| Formula | Symmetry | System | Functional | Remark | Calculated bandgap energy [eV] | experiment |
|---|---|---|---|---|---|---|
| Cs2AgBiCl6 double perovskite | Fm-3m | - | LDA | - | 1.59 | band gap 2.77 eV (cubic double perovskite, powder, optical absorption) |
| Au$_2$S (gold(I) sulfide) | Pn$\bar{3}$m | at 2 GPa | r²SCAN | doubtful | 2.33 | - |
| BeO (beryllium oxide) | P4$_2$/mnm | - | HSE | - | 9.11 | BeO (P63mc): band gap 10.4 eV |
| Ba$_2$NCl | R$\bar{3}$m | - | HSE06@PBE | - | 1.96 | - |